{"compound": "MoTe₂ (molybdenum(IV) telluride)", "space_group": "P2₁/m", "method": "PBE+D3(BJ)", "mean layer spacing [angstrom]": 6.583}
{"compound": "MgSnAs₂", "space_group": "R3m", "system": "neutral point defect V_As (next to 3 Mg and 1 Sn), vs. pure elements, 28 atoms/cell", "method": "PET-MAD-S 1.6 (machine-learned potential)", "defect formation energy [eV]": 1.17}
{"compound": "Sn₃S₂Se₄", "space_group": "C2/m", "system": "sheet, 2 layers thick", "method": "r2SCAN", "IP [eV]": 6.39}
{"compound": "Pd₃Sb₄", "space_group": "C2/m", "method": "SevenNet-0 (machine-learned potential)", "elastic-constant Debye temperature TD [K]": 138.9}
{"compound": "ordered W₀.₅Mo₀.₅N", "space_group": "P3m1", "method": "LDA", "remark": "without LO-TO splitting", "highest phonon wavenumber at q = 0 (without LO–TO splitting) [cm^-1]": 635}
{"compound": "(010)-oriented TaNb₂CN₂ surface", "space_group": "Immm", "system": "film thickness 8.8 Å", "method": "LDA", "surface formation energy [J/m^2]": 1.64}
{"compound": "ordered GeS₀.₅Se₀.₅", "space_group": "P2₁/m", "system": "sheet, 2 layers thick", "method": "LDA", "IP [eV]": 4.94, "expt.": "GeS0.5Se0.5 (alloy, Pnma): ionisation energy = 5.6 eV (XPS)"}
{"compound": "(101̄0)-oriented wurtzite magnesium telluride surface", "system": "film thickness 8.0 Å", "method": "r2SCAN+D3(BJ)", "remark": "doubtful: it includes the strain energy of another functional's geometry", "surface formation energy [J/m^2]": 0.43}
{"compound": "ordered Sc₀.₅In₀.₅N", "space_group": "R3̄m", "system": "neutral point defect V_In, +2% biaxial strain in the (0001) plane (cubic {111}), 28-atom supercell", "method": "r2SCAN+rVV10", "total spin magnetic moment of the cell [Bohr magnetons]": 2.994, "largest on-site spin moment [Bohr magnetons]": 0.264}
{"compound": "GeBi₂S₂Te₂", "system": "point defect Se_S (6-fold site) in a sheet, 1 in every 8 substituted", "method": "PBEsol", "unit cell dimension a [angstrom]": 4.098, "distance between the outermost atomic planes [angstrom]": 10.52, "average bond length at the dopant site (6 nearest neighbors) [angstrom]": 3.023, "per-atom area change ΔA/A0 [%]": 0.355}
{"compound": "LaTaO₄ (lanthanum orthotantalate)", "space_group": "I4̄m2", "system": "(100) face, film thickness 10.0 Å", "method": "r2SCAN", "CBM depth below vacuum [eV]": 2.85}
{"compound": "Ni₃Zn₃Ge₂", "space_group": "Pmm2", "system": "point defect Si_Ge (site 1 of 2), x_Si = 12.5%", "method": "r2SCAN", "near-Fermi-level density of states (DOS, window half-width ≈ 0.4 eV) [states/eV per atom]": 0.395}
{"compound": "CoSi₂ (cobalt disilicide)", "system": "(110) film, t ≈ 8 Å, outermost Si atoms replaced with Cu", "method": "PBE", "total magnetic moment per atom [Bohr magnetons per atom]": 0.07}
{"compound": "Ge2SbBiS5", "space_group": "P3m1", "system": "sheet, 2 layers", "method": "rev-vdW-DF2", "remark": "doubtful", "IP [eV]": 5.81}
{"compound": "SnSi₅Ge₅C", "space_group": "Pm", "system": "neutral point defect Geᵢ, 24-site supercell", "method": "GFN1-xTB (tight binding)", "near-Fermi-level density of states (DOS, window half-width ≈ 0.4 eV) [states/eV per atom]": 0.192}
{"compound": "GeHf₅N₈", "space_group": "Pm", "system": "neutral point defect V_Hf (site 3 of 5), vs. pure elements, 28 atoms/cell", "method": "r2SCAN", "remark": "doubtful: it includes the strain energy of another functional's geometry", "defect formation energy [eV]": 10.45}
{"compound": "hexagonal perovskite NaBa₃Ru₂O₉", "method": "r2SCAN+rVV10", "remark": "not the ground state", "largest on-site spin moment [Bohr magnetons]": 1.190}
{"compound": "LiTi2O4", "space_group": "Imm2", "system": "H substituting for O (site 3 of 4), 1 in 20", "method": "PBEsol", "substitutional energy [eV]": 5.01}
{"compound": "In₂Al₅PAs₆", "space_group": "Cm", "method": "HSE06@PBE", "calculated band-gap energy [eV]": 1.70}
{"compound": "monoclinic indium(II) selenide", "system": "sheet, 4 layers thick", "method": "PBE+D3(BJ)", "IP [eV]": 5.43}
{"compound": "GeSi5", "space_group": "I-4m2", "system": "(100) surface, 7.7 Å film, hydrogen-capped", "method": "PBEsol", "CBM depth below vacuum [eV]": 3.59}
{"compound": "(100)-oriented Li₂Ag₅ surface", "space_group": "C2/m", "system": "film thickness 4.9 Å", "method": "PBEsol", "E_vac − EF [eV]": 3.78}
{"compound": "WMo2CrN4", "space_group": "P-3m1", "method": "PBE", "calculated band-gap energy [eV]": 0.00}
{"compound": "Co2PtNi3Si6", "space_group": "Pm", "method": "LDA", "remark": "doubtful: it includes the strain energy of another functional's geometry", "formation energy [eV/atom]": -0.57}